formula & symmetry & system & theory & remark & result & experiment \\
\hline
MnPbSe2 & I41/amd & - & DFT (PBEsol) & - & net magnetization 0.00 μ_B/atom & - \\
AuFe2Ga7Mg2 & C2/c & - & DFT (PBE) & - & net magnetization 0.00 μ_B/atom & - \\
scheelite-type NaO4I & I41/a & - & optB88-vdW & doubtful & directionally averaged hole effective mass (harmonic mean) 4.676 mₑ & - \\
CoMnO6Y2 & P-6m2 & - & DFT (r2SCAN) & not the ground state & density of states within about 0.2 eV of the Fermi energy 0.368 states/eV per atom; spin polarization near the Fermi level -86.21 %; maximum local spin moment 3.170 Bohr magnetons & - \\
zincblende CdTe & - & - & PET-OMAD-S (machine-learned potential) & - & atomic volume 34.3 A^3/atom & volume = 34.01 Å³/atom (diffraction) \\
HfLi8O6 & R-3 & - & MACE-MPA-0 (machine-learned potential) & - & atomic volume 9.1 A^3/atom & - \\
Fe3GaO6 & R3 & ε_biax = -1% in the (0001) plane & mBJ & - & maximum local spin moment 4.082 Bohr magnetons & - \\
TiN & F-43m & - & DFT (PBEsol) & - & mass density 4.354 g/cm³; mean NN distance 1.972 angstrom; a-axis lattice constant 4.553 angstrom; average Ti-site bond length (4 nearest neighbors) 1.972 angstrom & TiN (Fm-3m): density = 5.43 g/cm³ (theoretical density) \\
Cd2HgS2Se & Cm & - & DFT-LDA & - & a-axis lattice constant 13.73 angstrom; unit cell dimension b 4.146 angstrom; c lattice constant 5.849 angstrom; mass density 6.266 g/cm³; mean NN distance 2.513 angstrom; lattice angle β of the conventional cell 115.2 ° & - \\
Co3F8Li4O & Cm & - & DFT (r2SCAN) & - & net magnetization 0.56 μ_B/atom & - \\
Ti3AlN & Pm-3m & - & DFT (PBEsol) & - & atomic volume 13.6 A^3/atom & - \\
O2Si & P1 & - & DFT (PBE) & - & formation energy -2.76 eV atom⁻¹ & O2Si (phase not stated): formation enthalpy = -910.7 kJ/mol (298 K) \\
Au2PdSn & Fm-3m & - & DFT (PBEsol) & - & a-axis lattice constant 6.540 angstrom; mass density 14.70 g/cm³; mean NN distance 2.832 angstrom & - \\
cubic O3RuSr & Pm-3m & - & DFT (PBEsol) & - & formation energy -1.86 eV atom⁻¹ & - \\
O2TeV2 & I41md & P = 10 GPa & SCAN & - & net magnetization 0.56 μ_B/atom & - \\
AgLi3Se2 & Cmme & - & DFT (PBEsol) & - & electron effective mass m* 0.40 mₑ & - \\